hafnium zirconium niobium telluride (HfZrNbTe$_6$) in P3m1, #156, +0.8% biaxial strain in the (0001) plane
functional: r2SCAN+rVV10
remark: without LO-TO splitting
top optical phonon: 234 cm-1

Cs-K-Bi compound CsK$_2$Bi in Fm$\bar{3}$m, #225
functional: DFT (r2SCAN)
remark: without LO-TO splitting
top optical phonon: 104 cm-1

rock-salt ZrN in Fm$\bar{3}$m, #225, -2.4% biaxial strain in the (111) plane, other dimensions held
functional: MACE-MPA-0 (machine-learned potential)
remark: without LO-TO splitting
top optical phonon: 463 cm-1

Ta-Mo compound Ta$_4$Mo in R$\bar{3}$m, #166
functional: SevenNet-l3i5 (machine-learned potential)
remark: without LO-TO splitting
top optical phonon: 166 cm-1

KRhSSe in R3m, #160
functional: DFT (PBEsol)
remark: without LO-TO splitting
top optical phonon: 302 cm-1

Au-Cu-Zn compound AuCu$_6$Zn in P4/mmm, #123
functional: MACE-MPA-0 (machine-learned potential)
remark: without LO-TO splitting
top optical phonon: 211 cm-1

mercury magnesium sulfide (HgMgS$_2$) in P3m1, #156
functional: DFT (LDA)
remark: without LO-TO splitting
top optical phonon: 340 cm-1

LuSbO$_4$ in Cmmm, #65
functional: DFT (PBEsol)
remark: without LO-TO splitting
top optical phonon: 745 cm-1

ZrSn2S5Se in P3m1
functional: DFT (LDA)
remark: without LO-TO splitting
top optical phonon: 351 cm-1

Nb-Pd compound Nb$_5$Pd in Cmmm, #65, +1% biaxial strain in the (010) plane
functional: hybrid DFT (HSE06)
remark: without LO-TO splitting
top optical phonon: 231 cm-1

SiO$_2$ in I4$_1$/amd, #141
functional: DFT (r2SCAN)
remark: without LO-TO splitting
top optical phonon: 947 cm-1
experiment: SiO2 (P42/mnm): highest zone-centre phonon = 966.2 cm⁻¹ (Raman)

CuNb$_2$S$_5$O in P1, #1, +4.5% uniaxial strain along [010]
functional: PET-OMAD-S (machine-learned potential)
remark: without LO-TO splitting
top optical phonon: 645 cm-1

titanium platinum selenide (Ti$_3$PtSe$_8$) in P$\bar{3}$m1, #164
functional: r2SCAN+D3(BJ)
remark: without LO-TO splitting
top optical phonon: 311 cm-1

beryllium mercury selenide (BeHg$_4$Se$_5$) in I$\bar{4}$, #82, -2% biaxial strain in the (001) plane
functional: DFT (PBEsol)
remark: without LO-TO splitting
top optical phonon: 459 cm-1

NaMgBN$_2$ in I$\bar{4}$m2, #119, -0.75% uniaxial strain along [001]
functional: DFT (PBEsol)
remark: without LO-TO splitting
top optical phonon: 1685 cm-1

palladium telluride (PdTe$_2$) in Pnnm, #58, on the lattice of NiTe2
functional: DFT (PBEsol)
remark: without LO-TO splitting
top optical phonon: 215 cm-1